Mg4SSe3 (Pm-3m), +1.6% uniaxial strain along [110] by r2SCAN (remark: doubtful: the k-mesh, or the interpolation on it, may be too coarse) → direction-averaged lattice contribution to the thermal conductivity at 300 K 6.396 W/(m·K), isotropic average of the lattice thermal conductivity tensor at 300 K in the absence of isotopic disorder 6.466 W/(m·K)
quartz (silica) (P3_221, trigonal), +2% biaxial strain in the (0001) plane by PET-OMAD-S (machine-learned potential) → direction-averaged lattice contribution to the thermal conductivity at 300 K 3.972 W/(m·K), phonon thermal conductivity κph in the plane normal to c at 300 K 3.371 W/(m·K), κL,c(300 K) 5.175 W/(m·K), isotropic average of the lattice thermal conductivity tensor at 300 K in the absence of isotopic disorder 3.980 W/(m·K) [measured: unstrained SiO2 (quartz, P3121): thermal conductivity 8.8 W/(m K) (soil mineral component), thermal conductivity 6.7 W/(m K) (single crystal, in the basal plane, 298 K); unstrained SiO2 (α-quartz, P3121): thermal conductivity 8.8 W/(m K) (single crystal, along c, 350 K)]
diamond-cubic germanium (Fd-3m, cubic) by PBEsol → direction-averaged lattice contribution to the thermal conductivity at 300 K 51.17 W/(m·K), isotropic average of the lattice thermal conductivity tensor at 300 K in the absence of isotopic disorder 56.82 W/(m·K) [measured: thermal conductivity 0.59 W/(cm K) (cubic)]
MgCd2S3 (magnesium cadmium sulfide) (P3m1, trigonal), +3.6% biaxial strain in the (0001) plane by PET-OMAD-S (machine-learned potential) → direction-averaged lattice contribution to the thermal conductivity at 300 K 10.39 W/(m·K), phonon thermal conductivity κph in the plane normal to c at 300 K 11.93 W/(m·K), κL,c(300 K) 7.301 W/(m·K), isotropic average of the lattice thermal conductivity tensor at 300 K in the absence of isotopic disorder 10.70 W/(m·K)
Al6PAs5 (C222), -1.5% biaxial strain in the (001) plane by PET-MAD-S 1.6 (machine-learned potential) → direction-averaged lattice contribution to the thermal conductivity at 300 K 53.59 W/(m·K), isotropic average of the lattice thermal conductivity tensor at 300 K in the absence of isotopic disorder 53.59 W/(m·K)
Mg2ZnO3 (magnesium zinc oxide) (I4/mmm, tetragonal) by r2SCAN → direction-averaged lattice contribution to the thermal conductivity at 300 K 20.86 W/(m·K), phonon thermal conductivity κph in the plane normal to c at 300 K 23.82 W/(m·K), isotropic average of the lattice thermal conductivity tensor at 300 K in the absence of isotopic disorder 21.56 W/(m·K)
chalcopyrite cadmium germanium arsenide by PET-OMAD-S (machine-learned potential) → direction-averaged lattice contribution to the thermal conductivity at 300 K 6.081 W/(m·K), phonon thermal conductivity κph in the plane normal to c at 300 K 6.279 W/(m·K), κL,c(300 K) 5.686 W/(m·K), isotropic average of the lattice thermal conductivity tensor at 300 K in the absence of isotopic disorder 6.152 W/(m·K) [measured: thermal conductivity 4 W/(m K) (polycrystal, 300 K), thermal conductivity 4.18 W/(m K) (single crystal, in the basal plane), thermal conductivity 4.18 W/(m K) (alternative value 6.69)]
MgZnSe2 (magnesium zinc selenide) (P-4m2, tetragonal), at 4 GPa by PET-OMat-S (machine-learned potential) → direction-averaged lattice contribution to the thermal conductivity at 300 K 11.70 W/(m·K), phonon thermal conductivity κph in the plane normal to c at 300 K 12.27 W/(m·K), κL,c(300 K) 10.55 W/(m·K), isotropic average of the lattice thermal conductivity tensor at 300 K in the absence of isotopic disorder 12.22 W/(m·K)
InGa3Al3Sb7 (indium gallium aluminum antimonide) (R3m, rhombohedral) by r2SCAN (remark: doubtful) → direction-averaged lattice contribution to the thermal conductivity at 300 K 16.49 W/(m·K), phonon thermal conductivity κph in the plane normal to c at 300 K 19.32 W/(m·K), isotropic average of the lattice thermal conductivity tensor at 300 K in the absence of isotopic disorder 16.78 W/(m·K)
chalcopyrite copper aluminum disulfide, at 4 GPa by PET-MAD-S 1.6 (machine-learned potential) → direction-averaged lattice contribution to the thermal conductivity at 300 K 5.816 W/(m·K), phonon thermal conductivity κph in the plane normal to c at 300 K 5.883 W/(m·K), κL,c(300 K) 5.681 W/(m·K), isotropic average of the lattice thermal conductivity tensor at 300 K in the absence of isotopic disorder 5.843 W/(m·K)
Mg2Zn4Se3Te3 (P3m1) by r2SCAN (remark: doubtful) → direction-averaged lattice contribution to the thermal conductivity at 300 K 6.348 W/(m·K), phonon thermal conductivity κph in the plane normal to c at 300 K 7.333 W/(m·K), κL,c(300 K) 4.380 W/(m·K), isotropic average of the lattice thermal conductivity tensor at 300 K in the absence of isotopic disorder 6.566 W/(m·K)
CaMg2As2 (calcium magnesium arsenide) (P-3m1, trigonal) by PBEsol → direction-averaged lattice contribution to the thermal conductivity at 300 K 6.022 W/(m·K), phonon thermal conductivity κph in the plane normal to c at 300 K 6.295 W/(m·K), κL,c(300 K) 5.476 W/(m·K), isotropic average of the lattice thermal conductivity tensor at 300 K in the absence of isotopic disorder 6.094 W/(m·K)